optB88-vdW run on Cd2AsI [R3m], lattice parameters set to Cd2AsBr values finished: bulk elastic modulus = 34 GPa
PET-OMat-S (machine-learned potential) run on AlHf2VO8 [I-4] finished: elastic tensor component C11 = 379.9 GPa, elastic tensor component C12 = 165.2 GPa, elastic tensor component C13 = 124.6 GPa, elastic tensor component C33 = 303.1 GPa, elastic tensor component C44 = 33.83 GPa
LDA run on Fe6GaSn [P4/mmm] finished: N(E) within ~0.2 eV of E_F = 0.531 states/eV per atom, spin polarisation near the Fermi level = -55.27 %, highest spin magnetic moment among all atomic sites = 2.371 μB
PBEsol+D3(BJ) run on InTe [P63/mmc] finished: atomic volume = 33.1 Å3/atom [lab value: InTe (Fm-3m): volume = 29.22 Å³/atom (diffraction)]